We ran HSE06 on Cu$_{3}$Co$_{4}$Ru in Cm and found that its theoretical band gap is 0.00 eV.
We ran PBEsol on PtCu in P2$_{1}$3 and found that its bulk modulus is 216 GPa.
We ran PBEsol+DMFT on rhombohedral TiAlO3 in R-3, #148 and found that its largest lasting moment of a d shell in the paramagnet is 0.629 μB, its largest instantaneous moment of a d shell is 1.360 μB and its mass enhancement of the quasiparticles is 2.178.
When V7Ge in Pm-3 is calculated with r2SCAN, the lattice constant a is 4.740 Å, the density is 6.691 g/cm³ and the mean distance to the nearest neighbour is 2.398 Å.
When K2FeFCl4 in P4/mmm is calculated with r2SCAN (remark: not the ground state; doubtful), the electron effective mass is 8.86 m_e.
When BaYSb in I4/mmm is calculated with r2SCAN, the density is 5.292 g/cm³, the mean distance to the nearest neighbour is 3.381 Å, the lattice constant a is 4.921 Å, the lattice constant c is 18.03 Å and the mean distance from the Sb site to its 9 nearest neighbours is 3.474 Å.
When anti-ThCr2Si2-type Gd$_{2}$BiO$_{2}$ (+2% biaxial strain parallel to (001)) is calculated with PBEsol, the strain normal to the (001) plane is -1.409 %.
We ran r2SCAN on Sr3Ca3Ge10 in C2 and found that its formation energy is -0.54 eV/atom.
We ran PBEsol0 on rocksaline MgMoN$_{2}$ (uniaxial ε_[11$\bar{2}$0] = +1%, ε$_{⊥}$ = 0) and found that its theoretical band gap is 1.99 eV.
We ran r2SCAN on NbRu$_{2}$Fe in P4/mmm and found that its lowest optical phonon at the zone centre (negative if imaginary) is 137.0 cm⁻¹.
We ran GW (G0W0 from r2SCAN) on C$_{2}$H$_{4}$N$_{2}$S$_{2}$ in P2$_{1}$/c (at a pressure of 3 GPa) and found that its theoretical smallest direct gap is 3.912 eV.
We ran PET-OMat-S (machine-learned potential) on LiLuNiGe in F-43m and found that its volume is 14.9 Å³/atom.
When C4H7I2NS2 in Cc is calculated with rVV10, the lowest optical phonon at the zone centre (negative if imaginary) is 32.83 cm⁻¹.
We ran PBEsol on CoNiSi$_{4}$ in Pmmn (+3% biaxial strain parallel to (100)) (remark: doubtful) and found that its energy relative to the unstrained cell is 20.90 meV/atom.
We ran r2SCAN on MnPdNi in C2/m (at a pressure of 5 GPa) and found that its lattice constant a is 9.329 Å, its lattice constant b is 2.792 Å, its lattice constant c is 6.333 Å, its density is 9.387 g/cm³, its mean distance to the nearest neighbour is 2.511 Å and its shortest distance from Mn to its first shell of neighbours is 2.464 Å.
We ran r2SCAN0 on KAlSiO$_{4}$ in I$\bar{4}$ (-0.5% biaxial strain parallel to (001)) and found that its theoretical band gap is 7.48 eV.
When Sc$_{4}$AgGa$_{2}$In in R$\bar{3}$m (at a pressure of 4 GPa) is calculated with r2SCAN, the lattice constant a is 4.762 Å, the lattice constant c is 23.45 Å, the density is 5.861 g/cm³, the mean distance to the nearest neighbour is 2.863 Å, the shortest distance from Sc to its first shell of neighbours is 2.841 Å and the longest distance from Sc to its first shell of neighbours is 3.449 Å.
We ran HSE06 on LuAlH$_{6}$ in R$\bar{3}$m (at a pressure of 6 GPa) and found that its change in volume is -6.492 %.
When MoCoSi in F-43m is calculated with PBEsol+SOC, the magnetic moment is 0.19 μB/atom.
When TaTi$_{3}$C$_{4}$ in Pm$\bar{3}$m (at the lattice parameters of Hf$_{3}$TaC$_{4}$) is calculated with PBEsol, the density of states within about 0.2 eV of the Fermi level is 0.251 states/eV per atom, the shear modulus (Hill average) is 131.1 GPa, the Young's modulus (Hill average) is 303.0 GPa, the elastic constant C11 is 279.4 GPa, the elastic constant C12 is 80.52 GPa and the elastic constant C44 is 157.7 GPa.
When W$_{6}$NiGa in Pm$\bar{3}$ is calculated with SevenNet-0 (machine-learned potential), the formation energy is -0.09 eV/atom.
We ran HSE06+D3 on C$_{12}$H$_{14}$N$_{2}$O$_{2}$Se$_{4}$ in P2$_{1}$/c (at the lattice parameters of C$_{12}$H$_{14}$N$_{2}$O$_{2}$S$_{4}$) and found that its theoretical band gap is 1.71 eV.
We ran rev-vdW-DF2 on CuAsN$_{2}$ in Fdd2 (I$\bar{4}$-type ordering) (remark: doubtful: it includes the strain energy of another functional's geometry) and found that its energy relative to the I-42d order is -0.020 meV/atom.
When Zr5SnSi2 in I4/mcm is calculated with PET-OMat-S (machine-learned potential), the bulk modulus is 108 GPa.
When La$_{2}$ZnSi in P4/mmm is calculated with HSE06 (remark: doubtful), the density of states within about 0.2 eV of the Fermi level is 0.429 states/eV per atom.
When Ga2TeSe in Ima2 (-1.5% biaxial strain in the (001) plane) is calculated with HSE06, the theoretical band gap is 0.50 eV. Experiment gives GaTe0.5Se0.5 (alloy, monoclinic, C2/m) a band gap of 1.8 eV (nanostructure, photoluminescence).
When Fe3Ir in P63/mmc (+3% biaxial strain in the (0001) plane, other dimensions held) is calculated with r2SCAN, the mean distance to the nearest neighbour is 2.470 Å, the shortest distance from Ir to its first shell of neighbours is 2.543 Å and the longest distance from Ir to its first shell of neighbours is 2.610 Å.
We ran r2SCAN on In2PSb in P-4m2 (at 4.5 GPa) and found that its theoretical band gap is 0.00 eV.
We ran rVV10 on C$_{2}$H$_{8}$N$_{2}$ in P2$_{1}$/c (at a pressure of 2 GPa) and found that its theoretical band gap is 4.26 eV.
We ran LDA on SrMnSn$_{3}$ in Pm$\bar{3}$m (remark: not the ground state; doubtful: it includes the strain energy of another functional's geometry) and found that its formation energy is -0.08 eV/atom.
When Li3YAs2 in P-3m1 is calculated with PBEsol, the lowest optical phonon at the zone centre (negative if imaginary) is 128.8 cm⁻¹.
We ran MACE-MPA-0 (machine-learned potential) on YbAg$_{2}$P$_{2}$ in P$\bar{3}$m1 (at the lattice parameters of YbZn$_{2}$P$_{2}$) and found that its elastic constant C44 is 40.14 GPa, its Poisson's ratio (Hill average) is 0.356, its longitudinal speed of sound in a polycrystal is 4.252 km/s, its transverse speed of sound in a polycrystal is 2.010 km/s and its elastic Debye temperature is 252.5 K.